Calculated properties

Crystal  Symmetry  Case  Functional  Average volume per atom [Å^3/atom]  observed
Al3GaP4  P-43m  -  PET-OMat-S (machine-learned potential)  21  -
NaSbF6  Fm-3m  at 3 GPa  PBEsol  17  NaSbF6 (Fm-3m) at ambient pressure: volume = 17.13 Å³/atom (diffraction)
zincblende BN  -  -  PBE  6  volume = 5.91 Å³/atom (diffraction)
Al2AsSb  P-4m2  at 1 GPa  PET-OMat-S (machine-learned potential)  26  -
fcc Ag  -  1.5 GPa  SCC-DFTB (tight binding)  19  Ag (Fm-3m) at ambient pressure: volume = 17.06 Å³/atom (diffraction)
B<sub>3</sub>N<sub>2</sub>As  I-4m2, #119  -  PET-OMAD-S (machine-learned potential)  8  -
ordered W<sub>0.5</sub>Mo<sub>0.5</sub>N  P-6m2, #187  -  PBE  10  -
chalcopyrite InAgSe<sub>2</sub>  -  -  PET-OMAD-S (machine-learned potential)  27  volume = 27.00 Å³/atom (diffraction)